Computed values

compound & symmetry & system & theory & remark & result & experiment \\
\hline
In2GaAlO6 & R3 & Cd substituting for In (site 2 of 2), 1 in 8 & PBEsol & - & lattice parameter a 5.181 Å; lattice parameter c 14.10 Å; average of the 6 shortest interatomic distances from the doping site 2.277 Å; relative change in volume per atom 0.490 % & - \\
tetragonal Ir$_{3}$V & I4/mmm & - & r2SCAN & - & density of states within about 0.2 eV of the Fermi energy 0.669 states/eV per atom; mean Fermi speed 4.385 10⁵ m/s & - \\
ZrCuSi2 & P4/nmm & (100) surface, 3.7 Å film & PBEsol & - & work function 4.68 eV & - \\
monoclinic VTa$_{2}$C$_{3}$ & C2/m & Pb incorporated on the Ta sublattice (Pb$_{\mathrm{Ta}}$), 1 in 10 & rev-vdW-DF2 & doubtful: it includes the strain energy of another functional's geometry & substitution energy E$_{sub}$ 8.07 eV & - \\
C15 TaV2 & Fd-3m & Hf substituting for Ta, 1 in 8 & PBE & doubtful & density of states within about 0.4 eV of the Fermi energy 1.145 states/eV per atom & - \\
CsCl-type AgLi & - & (110) face, 8.8 Å film & PBE+D3 & doubtful: it includes the strain energy of another functional's geometry & E$_{surf}$ 1.08 J m⁻² & - \\
rock-salt GaN & Fm-3m & (001) surface, 12.7 Å film & PBEsol & - & ionization potential 4.74 eV & GaN (P63mc): ionisation energy 7.5 eV (p-type; sum of electron affinity and band gap) \\
monoclinic Mo$_{4}$SeTe$_{7}$ & Pm & neutral Mo vacancy (V$_{\mathrm{Mo}}$) (site 1 of 4), 24-atom cell, from the pure elements & r2SCAN & doubtful: it includes the strain energy of another functional's geometry & defect formation enthalpy ΔH$_{f}$ 3.17 eV & - \\
cubic ZnLiP & F$\bar{4}$3m & (110) face, 14.2 Å film & PBE & - & conduction band minimum below the vacuum level 2.99 eV & - \\
ScYN$_{2}$ & - & (100) surface slab, about 8 Å thick ({110} on the underlying cubic axes) & PBE & - & work function 2.79 eV & - \\
monoclinic Bi$_{3}$SbTe$_{6}$ & Pm & 2D sheet, 2 layers & PBE+D3(BJ) & - & calculated smallest direct gap 0.534 eV & - \\
monoclinic MoWSe$_{3}$Te & P2/m & 2D sheet, 1 layer & PBE & doubtful: it includes the strain energy of another functional's geometry & E$_{f}$ -0.50 eV/atom & - \\
monoclinic Al$_{2}$Ga$_{4}$P$_{3}$As$_{3}$ & Cm & - & HSE06@PBE & - & calculated electronic band gap 1.71 eV & - \\
HfTiS4 & P2/m & - & PET-OMat-S+D3(BJ) (machine-learned potential) & - & volume 19.9 Å³ per atom & - \\
tetragonal TaFePb$_{2}$O$_{6}$ & P4/mmm & - & BLYP & not the ground state & density of states within about 0.4 eV of the Fermi energy 0.259 states/eV per atom; spin polarisation of the electronic states near the Fermi level -42.85 %; largest local magnetic moment (spin contribution) 3.298 μB & TaFePb2O6 (alloy, R3m): ordered moment 3.08 μB (for Fe, 10 K, neutron powder diffraction) \\
MgCd2SeTe2 & P3m1 & (11-20) surface, 6.7 Å film & HSE06@PBE & - & conduction band minimum below the vacuum level 3.43 eV & - \\